InGaAsSb in R3m, #160, S substitutional on Sb (SSb), substituted fraction x = 1/7 / PBE / a-axis lattice constant 4.357 angstrom / lattice constant c 21.57 angstrom / average nearest-neighbor distance at the 4-coordinate dopant site 2.626 angstrom / atomic volume change ΔΩ/Ω0 -1.675 %
Ta in Im-3m / PBEsol / a-axis lattice constant 3.284 angstrom / crystal density 16.96 g/cm3 / nearest-neighbor distance averaged over all atoms 2.844 angstrom / closest atom–atom distance 2.844 angstrom; vs expt.: a = 3.303 Å (cubic), density 16.654 g/cm³ (given as specific gravity)
TiNbSi₄ in Pmma, #51 / PBEsol / a-axis lattice constant 3.567 angstrom / b-axis lattice constant 3.519 angstrom / lattice constant c 13.66 angstrom
Ti₃VCN in Imm2, #44 / PBE / a-axis lattice constant 4.060 angstrom / b-axis lattice constant 4.233 angstrom / lattice constant c 8.765 angstrom / crystal density 4.862 g/cm3 / nearest-neighbor distance averaged over all atoms 2.032 angstrom / closest atom–atom distance 2.002 angstrom
KFeSe2 in C2/c / r²SCAN / a-axis lattice constant 7.357 angstrom / b-axis lattice constant 11.78 angstrom / lattice constant c 5.666 angstrom
CsTlClBr in P4mm, #99, Pb substitutional on Tl (PbTl), substituted fraction x = 1/8 / PBE / a-axis lattice constant 4.849 angstrom / lattice constant c 7.262 angstrom / atomic volume change ΔΩ/Ω0 -0.935 %
Cu₂InAlO₄ in R3̄m, #166, Pb substitutional on In (PbIn), substituted fraction x = 1/4 / PBE / a-axis lattice constant 3.134 angstrom / lattice constant c 35.25 angstrom / average nearest-neighbor distance at the 6-coordinate dopant site 2.283 angstrom / atomic volume change ΔΩ/Ω0 2.252 %
InB₅N₆ in Cm, #8, C substitutional on N (CN) (site 4 of 4), 5.56% C-doped / rev-vdW-DF2 / a-axis lattice constant 4.521 angstrom / b-axis lattice constant 7.693 angstrom / lattice constant c 6.541 angstrom / average nearest-neighbor distance at the 3-coordinate dopant site 1.578 angstrom / atomic volume change ΔΩ/Ω0 1.179 %
ZrTaCN in P3m1, #156 / PBE / a-axis lattice constant 3.142 angstrom / lattice constant c 5.473 angstrom
TlPb in R3̄m, #166 / LDA / a-axis lattice constant 3.414 angstrom / lattice constant c 16.57 angstrom / crystal density 12.26 g/cm3 / nearest-neighbor distance averaged over all atoms 3.393 angstrom / closest atom–atom distance 3.393 angstrom
SrAl₂Si₂ in P3̄m1, #164 / PBEsol / a-axis lattice constant 4.178 angstrom / lattice constant c 7.327 angstrom / crystal density 2.965 g/cm3 / nearest-neighbor distance averaged over all atoms 2.644 angstrom / closest atom–atom distance 2.521 angstrom; vs expt.: a = 4.183, c = 7.41 Å (single crystal, 90 K, single-crystal diffraction)
BeCdHgSe₃ in P3m1, #156, Ga substitutional on Be (GaBe), substituted fraction x = 1/4 / r²SCAN / a-axis lattice constant 4.172 angstrom / lattice constant c 10.29 angstrom / average nearest-neighbor distance at the 4-coordinate dopant site 2.641 angstrom / atomic volume change ΔΩ/Ω0 3.625 %
CdZnSSe in Pmm2, #25, Cu substitutional on Zn (CuZn), 1-in-8 doping, with +0.75% equibiaxial strain parallel to (100), a {100} plane of the underlying tetragonal lattice / PBEsol / a-axis lattice constant 3.944 angstrom / b-axis lattice constant 4.085 angstrom / lattice constant c 5.830 angstrom / average nearest-neighbor distance at the 4-coordinate dopant site 2.346 angstrom / atomic volume change ΔΩ/Ω0 -0.617 %
TiMoSi2 in P21/m / PBEsol / a-axis lattice constant 4.829 angstrom / b-axis lattice constant 3.979 angstrom / lattice constant c 5.896 angstrom / crystal density 5.863 g/cm3 / nearest-neighbor distance averaged over all atoms 2.505 angstrom / β angle of the conventional unit cell 91.36 degrees
Si in C2/m, #12 / PBE / a-axis lattice constant 13.90 angstrom / b-axis lattice constant 3.867 angstrom / lattice constant c 6.361 angstrom
TaPbS₂ in P6₃/mmc, #194, Sb substitutional on Pb (SbPb), substituted fraction x = 1/8 / LDA / a-axis lattice constant 3.300 angstrom / lattice constant c 17.59 angstrom / average nearest-neighbor distance at the 2-coordinate dopant site 2.815 angstrom / atomic volume change ΔΩ/Ω0 -0.375 %
GeSi5C5Sn in Cm / PBEsol / a-axis lattice constant 12.29 angstrom / b-axis lattice constant 3.228 angstrom / lattice constant c 7.955 angstrom
Ti₅CN₄ in R3̄m, #166 / PBE / a-axis lattice constant 3.018 angstrom / lattice constant c 36.93 angstrom
CoNiAl₂ in P4/mmm, #123, Fe substitutional on Ni (FeNi), substituted fraction x = 1/8 / PBE / a-axis lattice constant 4.046 angstrom / lattice constant c 2.901 angstrom / average nearest-neighbor distance at the 8-coordinate dopant site 2.464 angstrom / atomic volume change ΔΩ/Ω0 -0.313 %
TiTa₂NbC₄ in Cmmm, #65, B substitutional on C (BC) (next to 1 Nb, 4 Ta and 1 Ti), 6.25% B-doped / r²SCAN / a-axis lattice constant 6.292 angstrom / b-axis lattice constant 8.896 angstrom / lattice constant c 3.144 angstrom / average nearest-neighbor distance at the 6-coordinate dopant site 2.236 angstrom / atomic volume change ΔΩ/Ω0 0.546 %
Cd₆SnSb in P4/mmm, #123, Pb substitutional on Cd (PbCd) (next to 8 Cd and 2 Sb), 8.33% Pb-doped / r²SCAN / a-axis lattice constant 5.790 angstrom / lattice constant c 5.995 angstrom / average nearest-neighbor distance at the 10-coordinate dopant site 3.267 angstrom / atomic volume change ΔΩ/Ω0 2.975 %
C49 TiSi₂, Hf substitutional on Ti (HfTi), 25% Hf-doped / PBE / a-axis lattice constant 3.584 angstrom / b-axis lattice constant 13.86 angstrom / lattice constant c 3.602 angstrom / average nearest-neighbor distance at the 10-coordinate dopant site 2.738 angstrom / atomic volume change ΔΩ/Ω0 3.994 %
ordered Sn₀.₂₅Si₀.₂₅Ge₀.₅ in R3m, #160 / PBE / a-axis lattice constant 4.173 angstrom / lattice constant c 20.52 angstrom
Ga2Al2SbAs3 in P-4m2, Se substituting for Sb, 1 in 4 / PBEsol / a-axis lattice constant 4.099 angstrom / lattice constant c 11.57 angstrom / average nearest-neighbor distance at the 4-coordinate dopant site 2.567 angstrom / atomic volume change ΔΩ/Ω0 -0.610 %
Si₃C in P4̄m2, #115, P substitutional on Si (PSi) (next to 4 Si), 3.33% P-doped, under +1.2% (001) epitaxial strain / PBEsol / a-axis lattice constant 3.454 angstrom / lattice constant c 4.939 angstrom / average nearest-neighbor distance at the 4-coordinate dopant site 2.260 angstrom / atomic volume change ΔΩ/Ω0 -0.618 %
Hf₃ZrMo₂N₆ in R3, #146 / r²SCAN / a-axis lattice constant 5.245 angstrom / lattice constant c 17.21 angstrom
SnSi5 in P-3m1, In substituting for Si (site 4 of 5), 1 in 30 / PBEsol / a-axis lattice constant 3.943 angstrom / lattice constant c 19.92 angstrom / average nearest-neighbor distance at the 4-coordinate dopant site 2.640 angstrom / atomic volume change ΔΩ/Ω0 1.060 %
In₂AlSb₃ in I4̄m2, #119 / PBEsol / a-axis lattice constant 4.530 angstrom / lattice constant c 19.15 angstrom / crystal density 5.255 g/cm3 / nearest-neighbor distance averaged over all atoms 2.751 angstrom / closest atom–atom distance 2.697 angstrom
ordered Sc₀.₅In₀.₅N in P2/m, #10 / r²SCAN / a-axis lattice constant 5.588 angstrom / b-axis lattice constant 3.257 angstrom / lattice constant c 7.971 angstrom
LaNiZn in P31m, Fe substituting for Ni (6-fold site), 1 in 9 / PBEsol / a-axis lattice constant 7.130 angstrom / lattice constant c 3.892 angstrom / average nearest-neighbor distance at the 6-coordinate dopant site 2.537 angstrom / atomic volume change ΔΩ/Ω0 0.264 %
SiC in P3m1, B substituting for C (site 2 of 5), 1 in 20 / PBEsol / a-axis lattice constant 3.086 angstrom / lattice constant c 12.69 angstrom / average nearest-neighbor distance at the 4-coordinate dopant site 1.948 angstrom / atomic volume change ΔΩ/Ω0 1.087 %
In₃P₂As in I4̄m2, #119, Te substitutional on As (TeAs), substituted fraction x = 1/5 / PBEsol / a-axis lattice constant 4.237 angstrom / lattice constant c 18.04 angstrom / average nearest-neighbor distance at the 4-coordinate dopant site 2.860 angstrom / atomic volume change ΔΩ/Ω0 2.593 %